Calculated properties

## rock-salt InN
LDA results
volume: 12 Å3/atom
measured: InN (P63mc): volume 15.39 Å³/atom (diffraction)

## L12 Ni₃Al
vdW-DF results
remark: doubtful: the smearing may have much effect on the result
near-Fermi-level density of states (DOS, window half-width ≈ 0.2 eV): 1.180 states/eV per atom
mean Fermi speed: 2.060 10⁵ m/s
electron spin polarization in an energy window around EF: -19.75 %
max. atomic spin moment ms: 0.134 μ_B
measured: ordered moment 0.075 μB (cubic Cu3Au type (L1_2), for Ni, magnetisation)

## Cd₅SnO₆, two-dimensional structure
GGA-PBE results
average nearest-neighbour interatomic distance: 2.199 angstrom
z_max − z_min of the atomic positions: 1.963 angstrom
lattice parameter a: 4.417 angstrom
b-axis length: 12.51 angstrom
⟨dNN⟩ (Cd site, 4-fold coordination): 2.238 angstrom

## MgCuO2 (Cm)
rev-vdW-DF2 results
volume: 11 Å3/atom

## In₃GaO₆ (R3, #146), (0001) in-plane biaxial strain of -1.2%
r²SCAN+D3(BJ) results
energy relative to the unstrained structure: 3.940 meV per atom
average of the two in-plane principal stresses (tension taken as positive): -4.546 GPa

## PdNi₃Al₄ (P4/mmm, #123)
optB88-vdW results
formation energy: -0.7 eV/atom

## Ni2PAsS2 (P21), +1% biaxial strain in the (001) plane
GGA-PBE results
volume: 15 Å3/atom

## AlBAs₂ (R3m, #160), with the lattice vectors of AlBP₂
LDA results
B0: 155 GPa

## BiSbTe₃ (C2/m, #12)
PET-MAD-S 1.6 (machine-learned potential) results
remark: doubtful: it includes the strain energy of another functional's geometry
formation energy: -0.1 eV/atom

## HfTi₃O₈ (C2/m, #12)
HSEsol results
calculated bandgap energy: 3.4 eV

## Li₃MnNi₂O₆ (C2/m, #12)
PBE+U results
lattice parameter a: 12.88 angstrom
b-axis length: 2.885 angstrom
cell parameter along the c axis: 5.886 angstrom
conventional-cell β: 103.1 °

## HfTa₃C₂N₂ (P3m1, #156)
SevenNet-l3i5 (machine-learned potential) results
arithmetic mean of the Voigt and Reuss shear moduli: 94.06 GPa
Young's modulus E in the Hill approximation: 252.9 GPa
elastic tensor component C11: 394.4 GPa
elastic tensor component C12: 171.1 GPa
elastic tensor component C13: 208.0 GPa
elastic tensor component C33: 498.7 GPa

## BiCl (C2/m, #12)
r²SCAN+D3(BJ) results
⟨dNN⟩ (Cl site, 2-fold coordination): 2.778 angstrom

## HgCd₂S₂Se (Imm2, #44)
GGA-PBEsol results
remark: doubtful: the gap is so narrow that the bands may be inverted
hole conductivity effective mass (directional harmonic mean): 0.080 m₀

## CrFe₃O₆ (R3, #146)
PET-OMat-S (machine-learned potential) results
arithmetic mean of the Voigt and Reuss shear moduli: 88.85 GPa
Young's modulus E in the Hill approximation: 230.6 GPa
elastic tensor component C11: 320.7 GPa
elastic tensor component C12: 146.0 GPa
elastic tensor component C13: 125.1 GPa
elastic tensor component C33: 281.2 GPa

## LiAg₂AsO₄ (I4̄2m, #121)
GGA-PBE results
D_calc: 5.428 g/cm3
average nearest-neighbour interatomic distance: 1.959 angstrom
lattice parameter a: 6.287 angstrom
cell parameter along the c axis: 5.597 angstrom
⟨dNN⟩ (Li site, 8-fold coordination): 2.602 angstrom